First-principles data

Crystal; Symmetry; Case; lab value; Functional; Result
tetragonal CoRh₂O₄ (cobalt rhodium oxide); I4₁/amd; -; -; PBEsol; "lattice parameter a 5.959 Å; unit-cell parameter c 8.427 Å"
orthorhombic ordered Hf₀.₅Zr₀.₅O₂; Cmmm; Cu substituting for Zr, 1/4 substitution; -; r2SCAN; "lattice parameter a 6.789 Å; b 6.827 Å; unit-cell parameter c 3.191 Å; mean distance between the dopant and its 6 nearest neighbours 2.010 Å; relative change in volume per atom -2.490 %"
hexagonal AuLaO₂; P6₃/mmc; Mg substituting for La, 1/8 substitution; -; PBEsol; "lattice parameter a 3.784 Å; unit-cell parameter c 11.78 Å; mean distance between the dopant and its 6 nearest neighbours 2.231 Å; relative change in volume per atom -3.450 %"
rhombohedral Zr₃TaC₄; R-3m; -; -; PBEsol; "lattice parameter a 3.257 Å; unit-cell parameter c 31.99 Å"
GeSi3; Imm2; -; -; PBEsol; "lattice parameter a 3.869 Å; b 12.76 Å; unit-cell parameter c 6.685 Å; calculated density 3.157 g cm⁻³; average distance from each atom to its closest neighbor 2.362 Å; shortest distance between non-H atoms 2.353 Å"
alpha-strontium disilicide; -; As substituting for Si, 1/16 substitution; -; r2SCAN; "lattice parameter a 6.566 Å; mean distance between the dopant and its 3 nearest neighbours 2.519 Å; relative change in volume per atom 1.052 %"
tetragonal Hf₄NbC₅; I4/mmm; -; -; PBEsol; "lattice parameter a 3.235 Å; unit-cell parameter c 22.82 Å; calculated density 12.06 g cm⁻³; average distance from each atom to its closest neighbor 2.262 Å; minimum nearest-neighbour distance 2.228 Å"
tetragonal ThOSe (thorium oxide selenide); P4/nmm; Te substituting for Se, 1/8 substitution; -; r2SCAN; "lattice parameter a 4.049 Å; unit-cell parameter c 7.177 Å; mean distance between the dopant and its 13 nearest neighbours 3.333 Å; relative change in volume per atom 2.030 %"
tetragonal TiNiSi₄; P4/mmm; Pt substituting for Ni, 1/4 substitution; -; r2SCAN; "lattice parameter a 3.570 Å; unit-cell parameter c 7.024 Å; mean distance between the dopant and its 8 nearest neighbours 2.460 Å; relative change in volume per atom 2.445 %"
orthorhombic RbC₂N₃; Pbcm; -; a = 8.561, b = 6.617, c = 7.651 Å (powder X-ray diffraction, on the paper's own axes); PBEsol; "lattice parameter a 8.557 Å; b 6.538 Å; unit-cell parameter c 7.663 Å"
Nb2CSn MAX phase; P63/mmc; -; a = 3.241, c = 13.802 Å; PBEsol; "lattice parameter a 3.228 Å; unit-cell parameter c 13.76 Å"
cubic InN (indium mononitride); F-43m; -; a = 4.98 Å (3C, 298 K), density 6.97 g/cm³ (cubic, X-ray); PBEsol; "lattice parameter a 4.987 Å; calculated density 6.901 g cm⁻³; average distance from each atom to its closest neighbor 2.159 Å; mean bond length at the In site for 4-fold coordination 2.159 Å"
trigonal ordered W₀.₇₅Mo₀.₂₅SeTe; P3m1; -; -; rev-vdW-DF2; "lattice parameter a 3.416 Å; unit-cell parameter c 27.20 Å"
W3MoO12; P4mm; N substituting for O (site 5 of 6), 4.17% N; -; PBEsol; "lattice parameter a 5.315 Å; unit-cell parameter c 7.919 Å; avg. dopant–NN distance 1.709 Å; relative change in volume per atom 0.454 %"
trigonal Pt₂Al₃; P-3m1; (0001) biaxial strain, ε∥ = -0.8%; unstrained Pt2Al3 (hexagonal, P-3m1): a = 4.209 Å; PBEsol; "lattice parameter a 4.174 Å; unit-cell parameter c 5.209 Å"
tetragonal Li₂HfVO₄; P4/mmm; Ag substituting for Li, 12.5% Ag-doped; -; PBEsol; "lattice parameter a 4.276 Å; unit-cell parameter c 4.107 Å; mean distance between the dopant and its 6 nearest neighbours 2.302 Å; relative change in volume per atom 2.689 %"
BaCu; P63/mmc; Pd substituting for Cu (site 2 of 2), 25% Pd; -; PBE; "lattice parameter a 4.526 Å; mean distance between the dopant and its 3 nearest neighbours 2.613 Å; relative change in volume per atom 1.690 %"
Ga6P5N; Cm; -; -; PBEsol; "lattice parameter a 6.425 Å; b 11.18 Å; unit-cell parameter c 6.521 Å"
tetragonal CdP₂ (cadmium diphosphide); I4₁22; Al substituting for Cd, 1/8 substitution; -; PBEsol; "lattice parameter a 7.583 Å; unit-cell parameter c 4.478 Å; mean distance between the dopant and its 4 nearest neighbours 2.475 Å; relative change in volume per atom -1.365 %"
rhombohedral MoSiC₂; R3m; Ga substituting for Si, 1/7 substitution; -; PBEsol; "lattice parameter a 3.124 Å; unit-cell parameter c 16.51 Å; mean distance between the dopant and its 4 nearest neighbours 2.044 Å; relative change in volume per atom 1.260 %"
PtPdTe4; P21/c; -; -; PBEsol; "lattice parameter a 6.615 Å; b 6.605 Å; unit-cell parameter c 6.585 Å; calculated density 9.373 g cm⁻³; average distance from each atom to its closest neighbor 2.713 Å; angle β between the conventional lattice vectors a and c 90.85 degrees"
monoclinic Li₄H₃O₃Br; P2₁/m; -; -; PBE; "lattice parameter a 5.458 Å; b 7.628 Å; unit-cell parameter c 6.554 Å; angle β between the conventional lattice vectors a and c 93.90 degrees"
monoclinic PbGe₂SiO₈; C2; N substituting for O (site 4 of 4), 6.25% N-doped; -; PBE; "lattice parameter a 7.120 Å; b 7.151 Å; unit-cell parameter c 7.760 Å; avg. dopant–NN distance 1.900 Å; relative change in volume per atom 0.556 %"
orthorhombic silicon(IV) sulfide; -; As substituting for S, 1/24 substitution; -; PBE+D3(BJ); "lattice parameter a 5.294 Å; b 9.708 Å; unit-cell parameter c 5.536 Å; mean distance between the dopant and its 2 nearest neighbours 2.355 Å; relative change in volume per atom 0.172 %"
monoclinic ordered Sc₀.₂₅In₀.₂₅Ga₀.₅N; Pm; -; -; PBE; "lattice parameter a 5.373 Å; b 3.370 Å; unit-cell parameter c 5.934 Å; calculated density 5.490 g cm⁻³; average distance from each atom to its closest neighbor 2.009 Å; angle β between the conventional lattice vectors a and c 90.10 degrees"
chalcopyrite copper indium selenide; I-42d; Ti substituting for In, 1/8 substitution; -; PBEsol; "lattice parameter a 5.749 Å; unit-cell parameter c 11.56 Å; mean distance between the dopant and its 4 nearest neighbours 2.469 Å; relative change in volume per atom -1.028 %"
YIr2Si2; I4/mmm; Sn substituting for Si, 1 in 10; -; r2SCAN; "lattice parameter a 4.089 Å; unit-cell parameter c 10.07 Å; mean distance between the dopant and its 5 nearest neighbours 2.593 Å; relative change in volume per atom 2.735 %"
PtNiSi2; Pmn21; -; -; PBEsol; "lattice parameter a 3.497 Å; b 5.341 Å; unit-cell parameter c 5.758 Å; calculated density 9.570 g cm⁻³; average distance from each atom to its closest neighbor 2.345 Å; minimum nearest-neighbour distance 2.342 Å"
4H-carborundum; -; B substituting for Si (site 1 of 2), 1/16 substitution; -; r2SCAN; "lattice parameter a 3.054 Å; unit-cell parameter c 10.03 Å; mean distance between the dopant and its 4 nearest neighbours 1.770 Å; relative change in volume per atom -1.912 %"
monoclinic Cd₂Sn₃O₈; C2/m; -; -; PBE; "lattice parameter a 10.99 Å; b 6.393 Å; unit-cell parameter c 5.486 Å"
trigonal NiCuAl; P3m1; -; -; r2SCAN; "lattice parameter a 2.649 Å; unit-cell parameter c 5.979 Å"
orthorhombic Li₂Si₂O₅ (LS2); Ccc2; N substituting for O (2-fold site), 1/20 substitution; -; LDA; "lattice parameter a 5.786 Å; b 14.52 Å; unit-cell parameter c 4.741 Å; mean distance between the dopant and its 2 nearest neighbours 1.678 Å; relative change in volume per atom 0.603 %"